Calculated properties

According to DFT-PBE, Ge₂Si [C2/m] (biaxial ε_∥ = -0.5%, (001) plane) has a lowest optical phonon at the zone centre (negative if imaginary) of 85.43 cm⁻¹.
According to HSE06@PBE, MgZnCl4 [C2/m] has a theoretical band gap of 5.86 eV.
As measured, unstrained InTe (tetragonal TlSe-type, I4/mcm) has a band gap of 0.4 eV (77 K, scanning tunnelling spectroscopy). According to HSE06@PBE, InTe [R3m] (+2.4% biaxial strain parallel to (0001), zero out-of-plane strain) (remark: doubtful: the gap is so narrow that the bands may be crossed or inverted) has a theoretical band gap of 0.06 eV.
At the DFT-PBEsol level, Ag₂SrSi₂ [I4/mmm] (biaxial ε_∥ = -2%, (001) plane) (remark: without LO-TO splitting) shows a top optical phonon of 410 cm⁻¹.
According to DFT-r2SCAN, GeCSn₆ [Cm] has a volume of 28.3 Å³ per atom.
Measurements on HfSi (Pnma) find a = 6.889, b = 3.772, c = 5.223 Å (diffraction, on the paper's own axes) and a density of 10.27 g/cm³ (FeB type). According to DFT-PBEsol, FeB-type HfSi has a lattice constant a of 6.840 Å, a lattice constant b of 3.766 Å, a lattice constant c of 5.210 Å, a density of 10.22 g/cm³, a mean distance to the nearest neighbour of 2.573 Å and a shortest distance from Hf to another atom of 2.690 Å.
According to PET-OMat-S+D3(BJ) (machine-learned potential), zinc-blende ZnS [F-43m] (+2.4% biaxial strain in the (001) plane, other dimensions held) has an energy relative to the unstrained cell of 11.03 meV/atom and a mean in-plane stress, positive in tension of 3.602 GPa.
According to DFT-PBEsol, Sn₂Zn₂Ba [P4/nmm] (+2% biaxial strain parallel to (001), zero out-of-plane strain) (remark: doubtful) has a density of states within about 0.2 eV of the Fermi level of 0.324 states/eV per atom.